Computed values

Experiment gives BN (F-43m) a volume of 5.91 Å³/atom (diffraction). At the r2SCAN+rVV10 level, r-BN (R3m) shows a V/N of 8.7 Å3/atom. According to LDA, Br2CoCrS2 (Pmm2) has a V/N of 19.5 Å3/atom. According to PET-OMAD-S (machine-learned potential), As2MgSi (Pna2_1) has a V/N of 23.5 Å3/atom. In the lab, Ag5Cl2PS4 (Amm2) shows a volume of 21.53 Å³/atom (diffraction). According to MACE-MPA-0 (machine-learned potential), Ag5Cl2PS4 (Amm2) has a V/N of 22.6 Å3/atom. According to LDA, InLiO6W2 (Fm-3m) has a V/N of 11.8 Å3/atom. According to MACE-MPA-0 (machine-learned potential), Al3AsPSb (Imm2) has a V/N of 24.2 Å3/atom. According to MACE-MPA-0 (machine-learned potential), BiLi4O12TaV2 (R3) has a V/N of 10.6 Å3/atom. Experimentally, NaS (R-3m) has a volume of 26.23 Å³/atom (diffraction). According to r2SCAN, alpha-NaS has a V/N of 22.3 Å3/atom. At the LDA level, Ge9Si (Cm) shows a V/N of 22.0 Å3/atom. At the PBEsol level, Al3InN4 (P-43m) shows a V/N of 11.6 Å3/atom. At the PBEsol level, Pb4Se3Te (Pm-3m) shows a V/N of 29.8 Å3/atom. According to PBEsol, Br3CsSn (R-3m) has a V/N of 38.2 Å3/atom. According to PBEsol, TaNb2AsP2 (Cm) has a V/N of 16.0 Å3/atom. According to PET-OMat-S (machine-learned potential), O4RuTi (Cmmm) has a V/N of 10.8 Å3/atom. According to PBEsol, Ge5N8Si (I-4) has a V/N of 11.0 Å3/atom. At the r2SCAN+rVV10 level, In4Ga4S3Se5 (Pm) shows a V/N of 26.0 Å3/atom. According to LDA, Bi7InLiSbTe14 (Pm) has a V/N of 31.3 Å3/atom. At the r2SCAN level, SrMgC2O6 (Pmc21) shows a V/N of 11.2 Å3/atom. According to r2SCAN, Al2PSb (P-4m2) has a V/N of 24.7 Å3/atom. At the PBE level, Ba2O6SnZr (Fm-3m) shows a V/N of 14.8 Å3/atom. According to GFN1-xTB (tight binding), Ga2Al2P3As (Pmm2) has a V/N of 22.0 Å3/atom. Measurements on NbTe4 (P4/mcc) find a volume of 27.67 Å³/atom (diffraction). According to PBEsol, NbTe4 (P4/mcc) has a V/N of 28.6 Å3/atom. At the MACE-MPA-0+D3(BJ) (machine-learned potential) level, Al3GaO6 (Pm) shows a V/N of 9.4 Å3/atom. Experiment gives GaLiS2 (Pna21) a volume of 19.90 Å³/atom (diffraction). At the MACE-MPA-0 (machine-learned potential) level, β-NaFeO2-type GaLiS2 shows a V/N of 20.7 Å3/atom.